Simulation summary

compound & space group & theory & remark & result & lab value \\
\hline
cubic lead osmium oxide (PbOsO$_{3}$) & #227 & r2SCAN & - & largest site-resolved magnetic moment 0.81 Bohr magnetons; net magnetization 0.00 T; absolute value of the spin polarization at E$_{F}$ 0.00 %; energetic preference for ferromagnetism over the lowest-lying alternative ordering -93 meV per magnetic atom & - \\
Mn2FeAl3 & P4/mmm & r2SCAN & - & largest site-resolved magnetic moment 2.83 Bohr magnetons; net magnetization 0.44 T; absolute value of the spin polarization at E$_{F}$ 8 %; energetic preference for ferromagnetism over the lowest-lying alternative ordering -40 meV per magnetic atom & - \\
SrNi4O8 & C2/m & r2SCAN+U & the magnetic order is undecided & largest site-resolved magnetic moment 0.94 Bohr magnetons; net magnetization 0.14 T; energetic preference for ferromagnetism over the lowest-lying alternative ordering 0.0 meV per magnetic atom & - \\
cubic Mn-Ni-Sn compound MnNiSn & #216 & r2SCAN & - & largest site-resolved magnetic moment 3.83 Bohr magnetons; net magnetization 0.85 T; absolute value of the spin polarization at E$_{F}$ 17 %; energetic preference for ferromagnetism over the lowest-lying alternative ordering 86 meV per magnetic atom & - \\
TbHg2 & P6/mmm & r2SCAN+D4 & 4f moments left out; the magnetic order is undecided & largest site-resolved magnetic moment 0.12 Bohr magnetons; net magnetization 0.04 T; absolute value of the spin polarization at E$_{F}$ 23 % & - \\
L10 FePd & - & r2SCAN & - & largest site-resolved magnetic moment 3.26 Bohr magnetons; net magnetization 1.49 T; absolute value of the spin polarization at E$_{F}$ 59 %; energetic preference for ferromagnetism over the lowest-lying alternative ordering 88 meV per magnetic atom & ordered moment = 3.01 μB (for Fe, extrapolated from room temperature to 0 K, by neutron diffraction); FePd (L1_0, P4/mmm): saturation magnetisation = 1.382 T (298 K) \\
rhombohedral iron cobalt germanide (Fe$_{5}$Co$_{4}$Ge) & #166 & r2SCAN & - & largest site-resolved magnetic moment 2.98 Bohr magnetons; net magnetization 2.04 T; absolute value of the spin polarization at E$_{F}$ 41 %; energetic preference for ferromagnetism over the lowest-lying alternative ordering 51 meV per magnetic atom & - \\
orthorhombic strontium rhodium oxide (Sr$_{2}$RhO$_{3}$) & #71 & r2SCAN+rVV10 & - & largest site-resolved magnetic moment 0.43 Bohr magnetons; net magnetization 0.00 T; energetic preference for ferromagnetism over the lowest-lying alternative ordering -7 meV per magnetic atom & - \\
trigonal lanthanum manganese tin sulfide (La$_{6}$MnSn$_{2}$S$_{14}$) & #143 & r2SCAN & the magnetic order is undecided & largest site-resolved magnetic moment 4.35 Bohr magnetons; net magnetization 0.10 T; energetic preference for ferromagnetism over the lowest-lying alternative ordering -1 meV per magnetic atom & - \\
tetragonal Gd-Ru-Sn compound GdRuSn & #129 & r2SCAN & - & largest site-resolved magnetic moment 7.14 Bohr magnetons; net magnetization 0.00 T; absolute value of the spin polarization at E$_{F}$ 0.00 %; energetic preference for ferromagnetism over the lowest-lying alternative ordering -5 meV per magnetic atom & - \\
hexagonal chromium arsenide (CrAs) & #194 & r2SCAN & - & largest site-resolved magnetic moment 2.83 Bohr magnetons; energetic preference for ferromagnetism over the lowest-lying alternative ordering -25 meV per magnetic atom & CrAs (MnP type): ordered moment = 1.7 μB (for Cr, double-helix order) \\
CsCl-type CoAl & - & r2SCAN+rVV10 & - & largest site-resolved magnetic moment 0.57 Bohr magnetons; net magnetization 0.00 T; absolute value of the spin polarization at E$_{F}$ 0.00 %; energetic preference for ferromagnetism over the lowest-lying alternative ordering -20 meV per magnetic atom & - \\